Calculated properties

1. MoIrSe2Te2 (P2/m, no. 10): MACE-MPA-0 (machine-learned potential) ΔH_f -0.22 eV atom⁻¹
2. α-TeO2, -2.4% uniaxial deformation along [110]: HSE06@PBE calculated minimum direct energy gap 4.156 eV [lab value: unstrained TeO2 (alpha-TeO2 (paratellurite), P41212): smallest direct gap 3.79 eV (powder, diffuse reflectance spectroscopy)]